PET-MAD-S 1.6+D3(BJ) (machine-learned potential) gives TiSnS₄ in P3̄m1 (at 1 GPa) a volume of 20.5 Å³ per atom.
DFT (LDA) predicts that TiSiO₄ (titanium orthosilicate) in P6̄m2 has a volume of 20.2 Å³ per atom.
PET-OMat-S (machine-learned potential) gives CoCu in C2/m (C2/m order) a volume of 11.3 Å³ per atom.
MACE-MPA-0+D3(BJ) (machine-learned potential) predicts that CsCuH₂O₂ in C2 has a volume of 18.2 Å³ per atom.
PET-MAD-S 1.6+D3(BJ) (machine-learned potential) predicts that RbYF₄ in R3̄m has a volume of 16.7 Å³ per atom.
rVV10 predicts that GaAlNSb in P3m1 has a volume of 19.8 Å³ per atom.
DFT (PBE) predicts that quaternary Heusler MnCoNiSn has a volume of 13.8 Å³ per atom.
Experiment gives InBr3 (C2/m) at ambient pressure a volume of 30.33 Å³/atom (diffraction). MACE-MPA-0 (machine-learned potential) gives InBr3 in P-3m1 (at 12 GPa) a volume of 25.5 Å³ per atom.
When unstrained NiFe (P4/mmm) is measured, the volume is 11.49 Å³/atom (diffraction). DFT (PBE) gives NiFe in P4/nmm (-1% biaxial strain in the (110) plane) a volume of 11.3 Å³ per atom.
GFN1-xTB (tight binding) predicts that In₃AlGa₂N₆ in P31m has a volume of 14.9 Å³ per atom.
DFT (LDA) gives TiVC₂ in P4/mmm a volume of 9.1 Å³ per atom.
PET-OMat-S (machine-learned potential) predicts that TaP (tantalum phosphide) in P6̄m2 has a volume of 15.9 Å³ per atom.
DFT (PBEsol) gives WMoC₂ in P6₃/mmc a volume of 10.3 Å³ per atom.
DFT (r2SCAN) predicts that HfZr₃N₄ in P3̄m1 (P-3m1 order with 12% unlike pairs) has a volume of 11.9 Å³ per atom.
PET-OMat-S (machine-learned potential) gives CoAg₃ in Pmm2 a volume of 16.3 Å³ per atom.
SevenNet-l3i5 (machine-learned potential) predicts that CaZrMn₂Co₂ in Imm2 has a volume of 14.8 Å³ per atom.